With PET-OMAD-S (machine-learned potential), we obtain for Si3P4 (I-43d) a lowest optical phonon frequency at Γ (imaginary shown as negative) of 101.7 cm⁻¹.
With r2SCAN, we obtain for Cd2TiSnO6 (R3) (-1% biaxial strain in the (0001) plane) a mean atomic volume of 12 Å^3/atom.
Calculations on Cd5ZnS5Se (P2) with Stillinger-Weber (force field) yield a bulk modulus B_0 of 62 GPa.
With HSE06@PBE, we obtain for Mg6S3Te2Se (P31m) (+1% biaxial strain in the (0001) plane) a theoretical smallest direct gap of 2.769 eV.
With PET-OMAD-S (machine-learned potential), we obtain for luzonite-type In3GaAs4 (P-43m) (-1.5% uniaxial strain along [110]) a strain energy of 1.427 meV atom⁻¹ and a longitudinal stress in uniaxial tension (+) or compression (−) of -1.123 GPa.
With PET-OMat-S (machine-learned potential), we obtain for InGaSb2 (P3m1) (+2% uniaxial strain along [11-20], other dimensions held) (remark: without LO-TO splitting) a maximum zone-center phonon frequency (no LO-TO splitting) of 186 cm⁻¹.
Calculations on CdZnTe2 (P-4m2) with GW (G0W0 from PBE) yield a theoretical bandgap of 1.3 eV.
With optB88-vdW, we obtain for YTaIBr7 (P1) a theoretical bandgap of 1.1 eV.
With PBE, we obtain for InSn (Cmme) (-1.5% biaxial strain in the (100) plane) a mean atomic volume of 28 Å^3/atom.
Experimentally, S (Fddd) has a volume of 25.78 Å³/atom (diffraction). With r²SCAN+rVV10, we obtain for sulphur (Pm-3m) a mean atomic volume of 17 Å^3/atom.
Calculations on a two-dimensional crystal of antimony triselenide with PBEsol yield a theoretical bandgap of 0.7 eV.
Calculations on Cd2SSe (Pm) with PBE yield a lattice constant a of 6.987 Å, a b lattice parameter of 4.287 Å, a cell parameter along the c axis of 14.87 Å, a ρ of 5.010 g/cc, an average nearest-neighbour interatomic distance of 2.595 Å and a conventional unit-cell parameter β of 90.00 deg.
With LDA, we obtain for calcite-type FeBO3 (R-3c) (spins ferromagnetic) a magnetic moment of 0.8 μB/atom.
Calculations on CdCoO3 (P4/mmm) (started as P4/mbm) with PBEsol yield a magnetic moment of 0.5 μB/atom.
With vdW-DF-cx, we obtain for RuAgCuIn (Pmmm) an E_f of 0.2 eV per atom.
With LDA, we obtain for WMoS2Se2 (Cm) (+0.5% biaxial strain in the (100) plane) a strain energy of 0.766 meV atom⁻¹ and a mean biaxial stress (tension positive) of 1.303 GPa.